First-principles data

| compound | space group | case | functional | result | experiment |
|---|---|---|---|---|---|
| Al<sub>2</sub>NiRu<sub>4</sub>Ti | R-3m | - | r2SCAN meta-GGA | unit-cell parameter a 4.219 Å; c lattice constant 20.60 Å | - |
| AgAl<sub>3</sub>Y<sub>2</sub>Zn<sub>4</sub> | C222 | - | r2SCAN meta-GGA | unit-cell parameter a 5.863 Å; lattice parameter b 5.883 Å; c lattice constant 10.77 Å | - |
| C<sub>5</sub>Ta<sub>3</sub>Zr<sub>2</sub> | R-3m | - | r2SCAN meta-GGA | unit-cell parameter a 3.216 Å; c lattice constant 39.54 Å | - |
| AgNi<sub>2</sub>Ti<sub>2</sub> | P4/mbm | substitutional niobium on the titanium site (NbTi), 1-in-12 replacement | r2SCAN meta-GGA | unit-cell parameter a 6.928 Å; c lattice constant 2.953 Å; average distance from the impurity site to the 6 nearest atoms 2.547 Å; relative change in volume per atom 0.449 % | - |
| AgCoF<sub>4</sub> | P2/m | substitutional rhodium on the cobalt site (RhCo), 1-in-4 replacement | DFT (PBEsol) | unit-cell parameter a 5.161 Å; lattice parameter b 3.123 Å; c lattice constant 5.094 Å; average distance from the impurity site to the 6 nearest atoms 1.973 Å; relative change in volume per atom 1.232 % | - |
| Li2Ba2SbBi | P-6m2 | - | HSE06 hybrid DFT | unit-cell parameter a 4.950 Å; c lattice constant 9.203 Å; ρ<sub>calc</sub> 5.265 g/cm^3; average nearest-neighbor distance 3.123 Å; minimum nearest-neighbour distance 2.858 Å | - |
| In2Si2O7 | Fd-3m | W substituting for In, 1 in 8 | r2SCAN meta-GGA | unit-cell parameter a 9.419 Å; average distance from the impurity site to the 2 nearest atoms 2.050 Å; relative change in volume per atom -0.409 % | - |
| Ba<sub>2</sub>O<sub>8</sub>Si<sub>3</sub> | P2<sub>1</sub>/c | - | HSE06 hybrid DFT | unit-cell parameter a 12.53 Å; lattice parameter b 4.707 Å; c lattice constant 13.99 Å; ρ<sub>calc</sub> 3.927 g/cm^3; average nearest-neighbor distance 1.769 Å; β angle of the conventional unit cell 93.44 ° | a = 12.477, b = 4.685, c = 13.943 Å (powder XRD, on the paper's own axes), density = 3.93 g/cm³ |
| MoTa<sub>7</sub> | Pmmm | - | r2SCAN meta-GGA | unit-cell parameter a 3.278 Å; lattice parameter b 4.658 Å; c lattice constant 9.275 Å | - |
| BaCoLa<sub>2</sub> | R-3m | - | r2SCAN meta-GGA | unit-cell parameter a 4.132 Å; c lattice constant 30.48 Å; ρ<sub>calc</sub> 5.239 g/cm^3; average nearest-neighbor distance 3.119 Å; minimum nearest-neighbour distance 2.781 Å | - |
| InSbTe<sub>2</sub> | P4/mmm | substitutional lead on the antimony site (PbSb), 1-in-8 replacement | r2SCAN meta-GGA | unit-cell parameter a 4.461 Å; c lattice constant 6.269 Å; average distance from the impurity site to the 6 nearest atoms 3.201 Å; relative change in volume per atom 0.852 % | - |
| In4Ga3N7 | Cm | Hg substituting for In (site 3 of 4), 1 in 12 | r2SCAN meta-GGA | unit-cell parameter a 5.843 Å; lattice parameter b 3.374 Å; c lattice constant 19.70 Å; average distance from the impurity site to the 4 nearest atoms 2.239 Å; relative change in volume per atom 0.278 % | - |
| Ga<sub>3</sub>Mg<sub>3</sub>Pd<sub>2</sub>Rh | P-62m | substitutional copper on the magnesium site (CuMg), 1-in-9 replacement | r2SCAN meta-GGA | unit-cell parameter a 7.258 Å; c lattice constant 3.104 Å; average distance from the impurity site to the 13 nearest atoms 2.837 Å; relative change in volume per atom -1.555 % | - |
| CuSi<sub>2</sub>Zr | P4/nmm | - | DFT (PBEsol) | unit-cell parameter a 3.680 Å; c lattice constant 8.948 Å; ρ<sub>calc</sub> 5.781 g/cm^3; average nearest-neighbor distance 2.533 Å; minimum nearest-neighbour distance 2.399 Å | - |
| AgBSe<sub>2</sub> | - | substitutional gallium on the boron site (GaB) in a sheet, 1-in-8 replacement | HSE06 hybrid DFT | unit-cell parameter a 4.547 Å; lattice parameter b 7.537 Å; geometric thickness (center to center of the outermost atoms) 3.716 Å; average distance from the impurity site to the 3 nearest atoms 2.390 Å; relative change in area per atom 1.879 % | - |
| RhRu<sub>5</sub> | C2/m | - | r2SCAN meta-GGA | unit-cell parameter a 14.05 Å; lattice parameter b 2.702 Å; c lattice constant 9.746 Å; ρ<sub>calc</sub> 12.45 g/cm^3; average nearest-neighbor distance 2.623 Å; β angle of the conventional unit cell 118.7 ° | - |
| Ag<sub>4</sub>LaZn | F-43m | substitutional strontium on the lanthanum site (SrLa), 1-in-4 replacement | DFT (PBEsol) | unit-cell parameter a 7.803 Å; average distance from the impurity site to the 16 nearest atoms 3.297 Å; relative change in volume per atom 0.443 % | - |
| AlMgZn | P-62m | - | r2SCAN meta-GGA | unit-cell parameter a 6.781 Å; c lattice constant 3.949 Å | - |
| ordered In<sub>0.5</sub>Ga<sub>0.5</sub>N | Amm2 | - | r2SCAN meta-GGA | unit-cell parameter a 3.342 Å; lattice parameter b 13.47 Å; c lattice constant 9.483 Å | - |
| Ga<sub>2</sub>Rh<sub>2</sub>Sr | Fddd | - | r2SCAN meta-GGA | unit-cell parameter a 5.790 Å; lattice parameter b 10.51 Å; c lattice constant 13.40 Å; ρ<sub>calc</sub> 7.053 g/cm^3; average nearest-neighbor distance 2.588 Å; minimum nearest-neighbour distance 2.412 Å | a = 5.732, b = 10.513, c = 13.437 Å (X-ray diffraction, on the paper's own axes) |
| CuGe2As3 | Cc | - | r2SCAN meta-GGA | unit-cell parameter a 6.845 Å; lattice parameter b 11.90 Å; c lattice constant 6.856 Å | - |
| Cd<sub>5</sub>Mg<sub>2</sub>STe<sub>6</sub> | Cm | - | r2SCAN meta-GGA | unit-cell parameter a 32.53 Å; lattice parameter b 4.551 Å; c lattice constant 6.393 Å | - |
| Ge<sub>3</sub>HfN<sub>8</sub>Si<sub>2</sub> | R3m | - | r2SCAN meta-GGA | unit-cell parameter a 5.841 Å; c lattice constant 14.19 Å | - |
| LaLi<sub>3</sub>Nb<sub>4</sub>O<sub>12</sub> | Im-3 | substitutional zirconium on the niobium site (ZrNb), 1-in-8 replacement | r2SCAN meta-GGA | unit-cell parameter a 7.697 Å; average distance from the impurity site to the 6 nearest atoms 2.084 Å; relative change in volume per atom 0.790 % | - |
| HfLuO<sub>5</sub>Sc | Cmc2<sub>1</sub> | - | HSE06 hybrid DFT | unit-cell parameter a 3.970 Å; lattice parameter b 10.55 Å; c lattice constant 10.79 Å | - |
| ZnTiO3 | Cmc21 | - | HSE06 hybrid DFT | unit-cell parameter a 3.014 Å; lattice parameter b 13.73 Å; c lattice constant 5.093 Å; ρ<sub>calc</sub> 5.082 g/cm^3; average nearest-neighbor distance 1.887 Å; minimum nearest-neighbour distance 1.831 Å | ZnTiO3 (R-3): density = 5.12 g/cm³ (298 K) |
| cinnabar-type HgTe | - | substitutional magnesium on the mercury site (MgHg), 16.7% Mg-doped | HSE06 hybrid DFT | unit-cell parameter a 4.620 Å; average distance from the impurity site to the 2 nearest atoms 2.822 Å; relative change in volume per atom -0.404 % | - |
| C<sub>3</sub>Ga<sub>2</sub>Hf<sub>5</sub> | C2/m | substitutional phosphorus on the carbon site (PC) (site 2 of 2), 1-in-9 replacement | r2SCAN meta-GGA | unit-cell parameter a 5.762 Å; lattice parameter b 3.327 Å; c lattice constant 16.65 Å; average distance from the impurity site to the 6 nearest atoms 2.456 Å; relative change in volume per atom 2.310 % | - |
| ordered CaSe<sub>0.25</sub>Te<sub>0.75</sub> | Cmmm | substitutional sulfur on the selenium site (SSe), 1-in-4 replacement | r2SCAN meta-GGA | unit-cell parameter a 8.862 Å; lattice parameter b 12.52 Å; c lattice constant 4.422 Å; average distance from the impurity site to the 6 nearest atoms 3.006 Å; relative change in volume per atom -0.623 % | - |
| PtS<sub>10</sub>Sn<sub>4</sub> | P-3m1 | substitutional antimony on the sulfur site (SbS) (site 3 of 5), 1-in-30 replacement | r²SCAN+D3(BJ) | unit-cell parameter a 3.641 Å; c lattice constant 29.27 Å; average distance from the impurity site to the 3 nearest atoms 2.891 Å; relative change in volume per atom 1.410 % | - |
| YB6 | Pm-3m | - | r2SCAN meta-GGA | unit-cell parameter a 4.089 Å | a = 4.07 Å (D2_1 (CaB6 type)) |
| U2Ir2Sn | P4/mbm | In substituting for Sn, 25% In | DFT (PBEsol) | unit-cell parameter a 7.592 Å; c lattice constant 3.477 Å; average distance from the impurity site to the 14 nearest atoms 3.236 Å; relative change in volume per atom -0.056 % | - |